Computed values

r²SCAN run on CaBi2PdO6 (R3, No. 146), at a temperature of 300 K finished: lattice thermal conductivity along the a axis = 1.9 W/(m·K), phonon thermal conductivity along b = 1.9 W/(m·K), lattice thermal conductivity along [001] = 1.9 W/(m·K)
HSE06 + spin-orbit coupling run on defect chalcopyrite HgAl2Se4 (I-4, No. 82), n-type conduction finished: Seebeck coefficient at 900 K and a carrier concentration of 1e+18 cm⁻³ = -439 μV/K, Seebeck coefficient at 900 K and a carrier concentration of 1e+19 cm⁻³ = -248 μV/K, Seebeck coefficient at 900 K and a carrier concentration of 1e+20 cm⁻³ = -106 μV/K
r²SCAN+rVV10 run on C12H22N2O2S2 (P-1) finished: square root of the per-axis mean-square displacement (MSD) of C at 0 K = 0.071 angstrom, square root of the per-axis mean-square displacement (MSD) of H at 0 K = 0.144 angstrom, square root of the per-axis mean-square displacement (MSD) of O at 0 K = 0.081 angstrom, square root of the per-axis mean-square displacement (MSD) of N at 0 K = 0.066 angstrom, square root of the per-axis mean-square displacement (MSD) of S at 0 K = 0.070 angstrom
r²SCAN+U and HSE06 run on MnV(P2O7)2 (P1, No. 1) finished: k²_max (thickness-shear mode) = 1.4 %, max. e31,f (clamped film) = 0.45 C/m2, maximum energy harvesting figure of merit = 1.4 GPa
r²SCAN run on cobaltite (CoAsS) finished: centroid of the Co-projected phonon DOS = 262 cm-1, centroid of the As-projected phonon DOS = 213 cm-1, centroid of the S-projected phonon DOS = 331 cm-1
r²SCAN and r²SCAN+rVV10 run on MoO2Cl2·H2O (Pmn2_1, No. 31) finished: high-frequency dielectric constant = 3.57, ε_ion = 2.61, refractive index n = 1.89, birefringence magnitude = 0.292, R (below E_g) = 0.095, electronic polarizability α_e = 13.2 Å³ per formula unit
r²SCAN run on SmVO4 (I41/a), at 300 K finished: cubic force at classical thermal amplitudes (% of harmonic) = 14, percentage contribution of four-phonon processes to the scattering of heat-carrying phonons = 3, coherence contribution to lattice thermal conductivity in percent = 5
r²SCAN + spin-orbit coupling run on Yb4Mg4Fe3H22 (P-43m, No. 215) (remark: The undoped crystal's own electrons and holes change the coefficient by 10 μV/K or more up to 10²¹ per cm³ at 300 K, up to 10²¹ at 600 K and up to 10²¹ at 900 K, and the second set's often at heavier doping and lower temperature too. Those values, of which some even have their sign reversed, hang on the gap, and on giving electrons and holes the same relaxation time. r2SCAN can close a real gap. HSE06 gives these bands a gap of 1.35 eV; The holes are so heavy that they may hop rather than move in bands, which the calculation assumes) finished: undoped Seebeck coefficient at 300 K in the density-of-states scattering model = -82 μV/K, undoped Seebeck coefficient at 600 K in the density-of-states scattering model = -77 μV/K, undoped Seebeck coefficient at 900 K in the density-of-states scattering model = -86 μV/K
r²SCAN run on half-Heusler ZrPtSn, at a temperature of 600 K finished: lattice thermal conductivity = 7.9 W/(m·K), κ_L (isotopically pure) = 8.1 W/(m·K), κ_lat (grain size 100 nm) = 5.5 W/(m·K), lattice contribution to the thermal diffusivity = 4.2 mm²/s, ρc_v = 1.89 MJ/(m³ K), specific-heat-weighted anharmonic phonon linewidth in percent of frequency = 0.80
PBEsol + spin-orbit coupling run on Ta2Co (I4/mcm) finished: relative increase in electrical resistivity with temperature at 300 K = 0.36 % per K, specific electrical resistance at 77 K = 8.4 μΩ-cm, resistivity of a 8 nm nanowire along the most favorable of the three axes at 300 K = 64 μΩ-cm, current-weighted carrier mean free path ℓ (300 K) = 3.0 nm, Drude momentum relaxation time at 300 K = 8.4 fs, electronic thermal conductivity LσT at 300 K (Wiedemann–Franz) = 14 W/(m·K)
r²SCAN run on Sr3GeO5 (I4cm, No. 108) finished: strongest infrared line wavenumber = 302 cm-1, band strength A of the most intense IR absorption = 1187 km/mol, total infrared intensity = 5104 km/mol, maximum polar-mode LO frequency ω_LO = 825 cm-1
HSE06 run on Mg2FeNbO6 (R3) finished: high-frequency dielectric constant = 4.44, refractive index n = 2.11, birefringence magnitude = 0.056, R (below E_g) = 0.127, electronic polarizability α_e = 13.5 Å³ per formula unit
r²SCAN run on NaZnHSe (R-3m, No. 166) finished: rms displacement of Na along c at 298 K = 0.167 angstrom, square root of the mean-square displacement (MSD) of Na along an axis normal to c at 298 K = 0.151 angstrom, rms displacement of Zn along c at 298 K = 0.122 angstrom, square root of the mean-square displacement (MSD) of Zn along an axis normal to c at 298 K = 0.120 angstrom, rms displacement of H along c at 298 K = 0.150 angstrom, square root of the mean-square displacement (MSD) of H along an axis normal to c at 298 K = 0.204 angstrom
r²SCAN run on Mo3CoB3 (Cmcm, No. 63), B 1s core level, reference: ZrB2, in space group 191 finished: electron binding energy with the Fermi level taken as zero = 188.03 eV, ΔBE = 0.13 eV, initial-state core-level shift = 0.33 eV, final-state contribution to the core-level shift = -0.19 eV
r²SCAN run on ZrIn2 (I4_1/amd, No. 141) finished: F_vib including zero-point energy at 50 K = 23 meV per atom, F_vib including zero-point energy at 100 K = 17 meV per atom, F_vib including zero-point energy at 200 K = -7 meV per atom, F_vib including zero-point energy at 298 K = -42 meV per atom, F_vib including zero-point energy at 600 K = -195 meV per atom, F_vib including zero-point energy at 1000 K = -458 meV per atom
r²SCAN + spin-orbit coupling run on LaCuMg2S4 (Cmcm, No. 63), p-type transport finished: Seebeck coefficient at 900 K and a carrier concentration of 1e+18 cm⁻³ = 711 μV/K, Seebeck coefficient at 900 K and a carrier concentration of 1e+19 cm⁻³ = 514 μV/K, Seebeck coefficient at 900 K and a carrier concentration of 1e+20 cm⁻³ = 320 μV/K, Seebeck coefficient at 900 K and a carrier concentration of 1e+21 cm⁻³ = 150 μV/K
r²SCAN run on ScGeNbO6 (P4_2nm, No. 102) (remark: signs depend on the cell's orientation) finished: linear EO (Pockels) coefficient r33 = 6.18 pm/V, linear EO (Pockels) coefficient r13 = 1.34 pm/V, linear EO (Pockels) coefficient r51 = 0.97 pm/V
r²SCAN + spin-orbit coupling run on Li3CuO3 (P4_2/mnm, No. 136) (remark: The undoped crystal's own electrons and holes change the coefficient by 10 μV/K or more up to 10¹⁸ per cm³ at 900 K, and the second set's often at heavier doping and lower temperature too. Those values hang on the gap, and on giving electrons and holes the same relaxation time. r2SCAN usually makes a gap too narrow. HSE06 gives these bands a gap of 2.91 eV; The holes are so heavy that they may hop rather than move in bands, which the calculation assumes) finished: undoped Seebeck coefficient at 900 K in the density-of-states scattering model = -857 μV/K
HSE06 + spin-orbit coupling run on KLuS2 (R-3m), holes finished: maximum PF/τ at 300 K with a Seebeck coefficient of at least 100 μV/K in magnitude = 6.9 ×10¹⁰ W/(m K² s)
r²SCAN + spin-orbit coupling run on Rb3BAs2 (C2/c) finished: undoped electrical conductivity over relaxation time along the best-conducting direction at 900 K = 0.00014 ×10¹⁸ per Ω m s, second-highest principal conductivity over scattering time at 900 K without doping = 9.3e-05 ×10¹⁸ per Ω m s, intrinsic conductivity per relaxation time σ/τ at 900 K along the least conductive axis = 5.9e-05 ×10¹⁸ per Ω m s
r²SCAN run on RhGe4 (P3_121, No. 152) finished: electron–phonon coupling constant λ = 0.59, share of the total EPC constant due to the three lowest-frequency phonon branches = 18 %, T_c = 2.2 K, anisotropic superconducting transition temperature = 2.3 K, T_c^McMillan = 2.5 K, Tc (Allen-Dynes) = 2.5 K [experimental value: superconducting temperature 2.5 K (hexagonal)]
r²SCAN run on Hf2FePtSb2 (I-42d, No. 122), at a temperature of 600 K finished: frequency ω at which the normalized cumulative κ_L of 100 nm grains reaches 50% = 64 cm-1, frequency ω at which the normalized cumulative κ_L of 100 nm grains reaches 90% = 137 cm-1
r²SCAN run on NdPO4 (P21/c) finished: mean atomic volume = 12 Å^3/atom [experimental value: volume 12.14 Å³/atom (diffraction)]
r²SCAN run on YbB4 (P4/mbm, No. 127) finished: N(E_F) including spin-orbit coupling = 0.77 per eV per atom
HSE06 run on Ba3Ta6Si4O26 (P-62m, No. 189) finished: high-frequency dielectric constant = 3.62, refractive index n = 1.90, birefringence magnitude = 0.120, R (below E_g) = 0.097, electronic polarizability α_e = 60.8 Å³ per formula unit
HSE06 + spin-orbit coupling run on CaLaAgF6 (P3, No. 143), n-type conduction finished: Seebeck coefficient at 600 K and a carrier concentration of 1e+18 cm⁻³ = -536 μV/K, Seebeck coefficient at 600 K and a carrier concentration of 1e+19 cm⁻³ = -339 μV/K, Seebeck coefficient at 600 K and a carrier concentration of 1e+20 cm⁻³ = -155 μV/K, Seebeck coefficient at 600 K and a carrier concentration of 1e+21 cm⁻³ = -43 μV/K
r²SCAN + spin-orbit coupling run on SrTa2N4 (Cmcm, No. 63) (remark: The undoped crystal's own electrons and holes change the coefficient by 10 μV/K or more up to 10¹⁸ per cm³ at 600 K and up to 10¹⁹ at 900 K, and the second set's often at heavier doping and lower temperature too. Those values, of which some even have their sign reversed, hang on the gap, and on giving electrons and holes the same relaxation time. r2SCAN usually makes a gap too narrow. HSE06 gives these bands a gap of 1.15 eV) finished: undoped Seebeck coefficient at 300 K in the density-of-states scattering model = -846 μV/K, undoped Seebeck coefficient at 600 K in the density-of-states scattering model = -533 μV/K, undoped Seebeck coefficient at 900 K in the density-of-states scattering model = -372 μV/K
r²SCAN+rVV10 and r²SCAN run on ordered GeTe0.5Se0.5 (Pmc2_1, No. 26) finished: ⟨ε_∞⟩ = 37.27
HSE06 + spin-orbit coupling run on SrCaZnSbAs (Cmc21), holes finished: Seebeck coefficient at 600 K and a carrier concentration of 1e+18 cm⁻³ = 449 μV/K, Seebeck coefficient at 600 K and a carrier concentration of 1e+19 cm⁻³ = 263 μV/K, Seebeck coefficient at 600 K and a carrier concentration of 1e+20 cm⁻³ = 122 μV/K
r²SCAN run on cubic LuH2 finished: ΔE_f = -0.8 eV per atom [experimental value: formation enthalpy -208 kJ/mol]
r²SCAN + spin-orbit coupling run on IrSi3P3 (P21), holes finished: Seebeck coefficient at 300 K and a carrier concentration of 1e+18 cm⁻³ = 612 μV/K, Seebeck coefficient at 300 K and a carrier concentration of 1e+19 cm⁻³ = 415 μV/K, Seebeck coefficient at 300 K and a carrier concentration of 1e+20 cm⁻³ = 229 μV/K, Seebeck coefficient at 300 K and a carrier concentration of 1e+21 cm⁻³ = 73 μV/K
r²SCAN+U run on Sr2MnTeO6 (I4/m, No. 87) finished: percentage change in lattice constant a for a volume change of 1% = 0.36, % change in c per 1% change in cell volume = 0.28